With r2SCAN, we obtain for Li$_2$PtSi (P4$_2$/mmc) a volume per atom of 12.7 Å³/atom.
Calculations on NaBeP (P4/nmm) with r2SCAN yield a volume per atom of 15.7 Å³/atom.
With r2SCAN, we obtain for Nb$_2$BN (R$\bar{3}$m) a volume per atom of 11.3 Å³/atom.
Calculations on CuMnO2 (C2/m) with r²SCAN+U yield a volume per atom of 11.6 Å³/atom. When it is measured, the volume is 11.38 Å³/atom (diffraction).
Calculations on MnAlB (Cmcm) with PBE yield a volume per atom of 10.2 Å³/atom.
Calculations on Mo$_3$Se$_2$S$_4$ (Cmcm) with r²SCAN+rVV10 yield a volume per atom of 19.0 Å³/atom.
With r²SCAN+rVV10, we obtain for CaAcSnH (P4/nmm) a volume per atom of 26.1 Å³/atom.
With r2SCAN, we obtain for Mg$_2$TlPb (Fm$\bar{3}$m) a volume per atom of 25.0 Å³/atom.
Calculations on LaRu$_2$Si$_2$ (I4/mmm) with r²SCAN+rVV10 yield a volume per atom of 17.7 Å³/atom.
Calculations on Li$_8$N$_2$Te (I4$_1$md) with HSE06 yield a volume per atom of 11.7 Å³/atom.
Calculations on Ag2Te (Pnma) with r2SCAN yield a volume per atom of 24.4 Å³/atom. Experimentally, Ag2Te (P21/c) has a volume of 22.61 Å³/atom (diffraction).
Calculations on Ba2AsCl (P63/mmc) with r²SCAN+rVV10 yield a volume per atom of 36.0 Å³/atom.